DFT results

According to r²SCAN, Ti3Sn [Cmcm] has a mean atomic volume of 18 Å^3/atom.
According to r²SCAN, HfFeS₂ [No. 162] (remark: not the ground state) has a mean atomic volume of 16 Å^3/atom.
According to PET-OMat-S (machine-learned potential), Zr₂AlC [No. 166] has a mean atomic volume of 17 Å^3/atom.
According to HSE06, Cs₂NaLuI₆ [No. 225] has a mean atomic volume of 46 Å^3/atom.
According to PET-OMAD-S (machine-learned potential), Cd₃ZnSeTe₃ [No. 160] has a mean atomic volume of 31 Å^3/atom.
At the PET-MAD-S 1.6 (machine-learned potential) level, Y2HfO5 [Cmcm] shows a mean atomic volume of 15 Å^3/atom.
According to r²SCAN+D3(BJ), tellurantimony (antimony telluride) (+0.8% axial strain in the [1-100] direction) has a mean atomic volume of 33 Å^3/atom. As measured, unstrained Sb2Te3 (R-3m) has a volume of 31.97 Å³/atom (302 K, diffraction).
At the PBEsol level, AuP [No. 74] shows a mean atomic volume of 20 Å^3/atom.
At the rev-vdW-DF2 level, Pb₃Zn₂Se₂Te₃ [No. 8] shows a mean atomic volume of 33 Å^3/atom.
At the SCAN level, Cr₄N [No. 65] (at a pressure of 5 GPa) shows a mean atomic volume of 10 Å^3/atom.
At the PET-OMat-S (machine-learned potential) level, TaMo₄W [No. 38] shows a mean atomic volume of 16 Å^3/atom.
At the LDA level, tungsten digermanide (WGe₂) [No. 139] shows a mean atomic volume of 15 Å^3/atom.
According to HSE06, ordered Ta₀.₅Nb₀.₅Mo₃ [No. 123] has a mean atomic volume of 16 Å^3/atom.
At the LDA level, AlBiO₃ [No. 12] (biaxial ε_∥ = +1%, (001) plane) shows a mean atomic volume of 12 Å^3/atom.
At the r²SCAN level, Pd2GeSi [Pmc21] shows a mean atomic volume of 15 Å^3/atom.
According to Stillinger-Weber (force field), ordered Hg₀.₂₅Zn₀.₇₅S [No. 215] has a mean atomic volume of 21 Å^3/atom.